Simulation summary

Q: What does rev-vdW-DF2 give for Se₆Sn₂Ta [P3̄m1] (on the lattice of VSn2Se6)?
A: The density of states within about 0.2 eV of the Fermi level is 0.269 states/eV per atom.

Task: estimate the DFT-LDA result for BaO₆SrZr₂ [P4/mmm].
Answer: mean electron effective mass 0.47 electron masses

Q: What does MACE-MPA-0 (machine-learned potential) give for double perovskite CrFeLa₂O₆ [R3̄] (-2% uniaxial strain along [0001]) (remark: not the ground state)?
A: The volume is 12 Å³ per atom.

Q: What does r2SCAN meta-GGA give for maricite-type AgMgO₄V?
A: The largest spin moment on one atom is 0.000 μB.

Q: What does HSE06 hybrid DFT give for an isolated sheet of CdSSeSn (-1.6% biaxial strain in its plane) (remark: doubtful)?
A: The ionization potential is 4.1 eV.

Task: estimate the PBE+U result for F₅Li₂Mn [C2/c].
Answer: volume 11 Å³ per atom
Experiment gives it a volume of 10.62 Å³/atom (diffraction).

Q: What does DFT-LDA give for cupric oxide (CuO) [R3̄m] (on the lattice of NiO)?
A: The density of states within about 0.4 eV of the Fermi level is 0.639 states/eV per atom.

Q: What does DFT (PBEsol) give for AgB₂LiSi₂ [P3̄m1] (on the lattice of LiCuB2Si2)?
A: The density of states within about 0.2 eV of the Fermi level is 0.134 states/eV per atom.

Q: What does SevenNet-l3i5 (machine-learned potential) give for TlPbCl2Br [Pmma]?
A: The volume is 39 Å³ per atom.

Q: What does DFT (PBE) give for WCr3Al2C2 [P3m1]?
A: The volume is 12 Å³ per atom.

Task: estimate the PET-OMat-S (machine-learned potential) result for zinc-blende GeSi (at 2 GPa) (remark: without LO-TO splitting).
Answer: highest zone-center phonon frequency 409 cm⁻¹
In experiments on Si0.5Ge0.5 (diamond-type random alloy, Fd-3m), the highest zone-centre phonon is 490 cm⁻¹ (film, 300 K, Raman scattering).

Task: estimate the RPBE result for C₃HfNb₄ [P6₃/mmc] (+3% biaxial strain in the (0001) plane, other dimensions held).
Answer: density of states within about 0.4 eV of the Fermi level 0.621 states/eV per atom

Q: What does DFT-LDA give for Ti2RhAl [P4/mmm]?
A: The density of states within about 0.2 eV of the Fermi level is 1.113 states/eV per atom and the mean Fermi velocity is 2.810 10⁵ m/s.

Q: What does r2SCAN meta-GGA give for Ga₂InN₆Sc₃ [P3m1] (-3.6% biaxial strain in the (0001) plane)?
A: The energy relative to the unstrained cell is 48.41 meV/atom and the mean in-plane stress, positive in tension is -20.98 GPa.

Q: What does DFT (PBE) give for YAlO3 [R-3] (remark: doubtful)?
A: The mean electron effective mass is 0.59 electron masses.

Q: What does DFT (PBEsol) give for TiSiC2 [P3m1] (remark: doubtful)?
A: The mean electron effective mass is 0.26 electron masses.

Q: What does SevenNet-0 (machine-learned potential) give for Nb₂P₅ [Pnma]?
A: The volume is 16 Å³ per atom.

Task: estimate the DFT (PBE) result for Cl₅Cs₃Zn [I4/mcm] (+0.5% uniaxial strain along [100]).
Answer: mean electron effective mass 0.42 electron masses

Q: What does revPBE give for AgOsTaZn [P4mm] (at 8 GPa)?
A: The density of states within about 0.2 eV of the Fermi level is 0.500 states/eV per atom and the mean Fermi velocity is 4.013 10⁵ m/s.

Q: What does PET-OMAD-S (machine-learned potential) give for Ta3Nb5N8 [P3m1] (+1.5% uniaxial strain along [0001])?
A: The volume is 11 Å³ per atom.

Q: What does CHGNet 0.3.0 (machine-learned potential) give for Li2SbNbO6 [R-3]?
A: The lowest optical phonon at the zone centre (negative if imaginary) is 110.8 cm⁻¹.

Task: estimate the r²SCAN+D3(BJ) result for ZrSe3 [P21/m].
Answer: lattice constant a 5.426 Å, lattice constant b 3.759 Å, lattice constant c 9.475 Å, density 5.687 g/cm³, mean distance to the nearest neighbour 2.540 Å and β of the conventional cell 97.45 °
In the lab, ZrSe3 (P21/m) shows a = 5.415, b = 3.753, c = 9.473 Å (295 K, powder X-ray diffraction, on the paper's own axes).

Task: estimate the PBE0@PBE result for lanthanum stannate pyrochlore (-4.5% biaxial strain in the (001) plane).
Answer: theoretical band gap 5.3 eV
In the lab, unstrained La2Sn2O7 (pyrochlore, Fd-3m) shows a band gap of 4.3 eV.

Q: What does PBE+D3(BJ) give for a sheet of As2S3 (+1% uniaxial strain in its plane, at right angles to a shortest lattice vector)?
A: The theoretical band gap is 2.2 eV.

Task: estimate the GFN1-xTB (tight binding) result for 3R-NbSe2 [R3m] (-1.5% biaxial strain in the (0001) plane).
Answer: density of states within about 0.2 eV of the Fermi level 1.438 states/eV per atom, mean Fermi velocity 1.325 10⁵ m/s, energy relative to the unstrained cell 2.210 meV/atom and mean in-plane stress, positive in tension -1.585 GPa

Task: estimate the DFT (PBE) result for an isolated sheet of HfS₂Se₂Ti (remark: doubtful: it includes the strain energy of another functional's geometry).
Answer: formation energy -1.2 eV per atom

Task: estimate the rev-vdW-DF2 result for an isolated sheet of GeSeSnTe (+3% uniaxial strain along a shortest lattice vector, other dimensions held) (remark: doubtful).
Answer: ionization potential 5.1 eV

Task: estimate the r2SCAN meta-GGA result for AlCu₂GaO₄ [P3̄m1] (remark: doubtful: it includes the strain energy of another functional's geometry).
Answer: formation energy -1.9 eV per atom

Task: estimate the DFT (PBEsol) result for platinum diarsenide (PtAs₂) [Pnnm].
Answer: lowest optical phonon at the zone centre (negative if imaginary) 94.47 cm⁻¹

Q: What does Stillinger-Weber (force field) give for HgSeTe₂Zn₂ [P3m1]?
A: The elastic constant C44 is 20.86 GPa, the Poisson's ratio (Hill average) is 0.338, the longitudinal speed of sound in a polycrystal is 3.534 km/s, the transverse speed of sound in a polycrystal is 1.749 km/s and the elastic Debye temperature is 192.7 K.

Task: estimate the DFT-LDA result for spinel zirconium(IV) nitride.
Answer: volume 13 Å³ per atom
As measured, Zr3N4 (I-43d) has a volume of 10.94 Å³/atom (diffraction).

Q: What does DFT-LDA give for 2H-MoTe2 [P63/mmc] (+2% biaxial strain in the (0001) plane)?
A: The volume is 24 Å³ per atom.
In the lab, unstrained MoTe2 (P63/mmc) shows a volume of 24.96 Å³/atom (diffraction).